Calculated properties

DFT-HSE06 run on B1 Ga4 P5 in I-4m2 finished: calculated smallest valence-to-conduction band gap at the same k-point = 1.422 eV
DFT-HSE06 run on Er1 F1 O1 in R-3m, +2% biaxial strain in the (0001) plane finished: highest spin moment of any atom = 2.956 Bohr magnetons
optB86b-vdW run on C10H2Cl2O2S2 in P2_1/c, at 4 GPa finished: calculated Eg = 0.36 eV
DFT-HSE06 run on Ga3Al3P4N2 in P3m1 finished: calculated Eg = 0.63 eV
DFT-r2SCAN run on Co2CuAl4 in C2/m finished: volume = 13.5 Å3/atom
DFT-r2SCAN run on Al1 In1 N5 Sc3 in R3m finished: volume = 11.1 Å3/atom
DFT-r2SCAN run on IrCo2AgAl4 in R-3m (remark: doubtful: the cells may be in different spin or electronic states, so their differences needn't come from the stated change) finished: ρ = 8.379 g cm⁻³, average nearest-neighbor distance = 2.507 angstrom, cell length a = 4.182 angstrom, unit-cell parameter c = 20.64 angstrom, mean Ag-site bond distance (CN = 8) = 2.598 angstrom
DFT-PBEsol run on Ir7 Zn1 in Fm-3m finished: isotropic shear modulus μ (Hill approximation) = 181.7 GPa, Young's modulus E in the Hill approximation = 464.4 GPa, C11 = 510.4 GPa, C12 = 267.3 GPa, C44 = 237.9 GPa, Poisson's ratio (Hill) = 0.278
DFT-HSE06 run on wurtzite CdSe, +6.75% shear strain between [11-20] and [0001] finished: effective mass of electrons = 0.11 m0 [experiment: unstrained CdSe (wurtzite, P63mc): electron mass = 0.13 m_e (300 K)]
LDA+U run on Fe1 In1 Mn6 O2 in Fm-3m finished: density of states N(E) averaged over approximately EF ± 0.2 eV = 0.579 states/eV per atom, spin polarization near EF = -24.05 %, highest spin moment of any atom = 4.052 Bohr magnetons
MGGAC run on C22H15F2O6P in P1 (remark: doubtful) finished: reciprocal of the direction-averaged inverse hole effective mass = 2.510 m0
PET-OMat-S (machine-learned potential) run on FeGaAl in I4mm, at 6 GPa finished: volume = 12.4 Å3/atom
DFT-r2SCAN run on Ba3GeAlSn2 in Imm2 finished: volume = 35.1 Å3/atom
DFT-HSE06 run on Cs1 F6 Rb2 Rh1 in Fm-3m finished: calculated Eg = 4.79 eV
r2SCAN-L run on BaAg2SnSi in I4mm finished: density of states N(E) averaged over approximately EF ± 0.2 eV = 0.385 states/eV per atom
DD-RSH-CAM run on Br2 F1 La1 in R3m, on the lattice of LaFI2 finished: calculated smallest valence-to-conduction band gap at the same k-point = 6.928 eV
TPSS run on FeB in Cmcm, +1% uniaxial strain along [010] finished: density of states N(E) averaged over approximately EF ± 0.2 eV = 0.696 states/eV per atom, mean magnitude of the group velocity on the Fermi surface = 3.064 10⁵ m/s, spin polarization near EF = -44.03 %, highest spin moment of any atom = 1.529 Bohr magnetons [experiment: unstrained FeB (Pnma): ordered moment = 1.1 μB (for Fe, 4 K, magnetisation)]
DFT-r2SCAN run on B1 Fe3 in I-42m, -3% biaxial strain in the (001) plane finished: density of states N(E) averaged over approximately EF ± 0.4 eV = 0.532 states/eV per atom, spin polarization near EF = -27.19 %, highest spin moment of any atom = 2.331 Bohr magnetons
r2SCAN+D3(BJ) run on C22H32Te4 in P-1 finished: ΔEf = -0.04 eV per atom
r2SCAN+SOC run on Li1 O6 Ti1 Zr2 in I4/m, on the lattice of LiTiPb2O6 finished: net spin moment = 0.10 μ_B/atom
DFT-r2SCAN run on Al2 As7 Ga5 In1 Sb1 in Pm, -0.5% uniaxial strain along [001] (remark: doubtful: the gap is so narrow that the bands may be crossed or inverted) finished: calculated smallest valence-to-conduction band gap at the same k-point = 0.064 eV
DFT-PBEsol run on Os2 Y1 in Fd-3m finished: B0 = 228 GPa
DFT-PBEsol run on La6Co2Ni in P-31m (remark: without LO-TO splitting) finished: highest-frequency Γ mode without LO–TO splitting = 160 cm⁻¹
DFT-r2SCAN run on F6 Fe1 Ga1 Rb1 in P312, +1.2% shear strain between [0001] and [1-100] (remark: doubtful: the cells may differ in a second way, such as a distortion that only some of them made, so their differences needn't come from the stated change) finished: calculated Eg = 1.21 eV
SCAN run on CsMnCl3 in Pm-3m finished: calculated Eg = 3.82 eV
TPSS run on MgIn in C2/m (remark: doubtful) finished: mean magnitude of the group velocity on the Fermi surface = 10.98 10⁵ m/s
DFT-PBEsol run on Rh4 Ti1 Zn1 Zr2 in R-3m finished: density of states N(E) averaged over approximately EF ± 0.2 eV = 0.944 states/eV per atom
WC run on Al1 Pt5 in Cmmm (remark: doubtful: the average over energy may be far from the value at the Fermi level itself, and can even change the other way) finished: density of states N(E) averaged over approximately EF ± 0.2 eV = 0.822 states/eV per atom
DFT-r2SCAN run on Ni3 Ti1 in R-3m finished: density of states N(E) averaged over approximately EF ± 0.4 eV = 0.332 states/eV per atom, energy difference ΔE with respect to the I4/mmm phase = -60.34 meV per atom
DFT-PBEsol run on Ta3TeSeS4, sheet finished: calculated Eg = 0.00 eV
HSE12s run on CdZn3S2Se2 in Pmm2 (remark: without LO-TO splitting) finished: highest-frequency Γ mode without LO–TO splitting = 312 cm⁻¹
SevenNet-l3i5+D3(BJ) (machine-learned potential) run on Mg3SiS2F6 in P-3m1 finished: isotropic shear modulus μ (Hill approximation) = 24.84 GPa, Young's modulus E in the Hill approximation = 66.32 GPa, C11 = 122.9 GPa, C12 = 59.29 GPa, C13 = 33.61 GPa, C33 = 110.6 GPa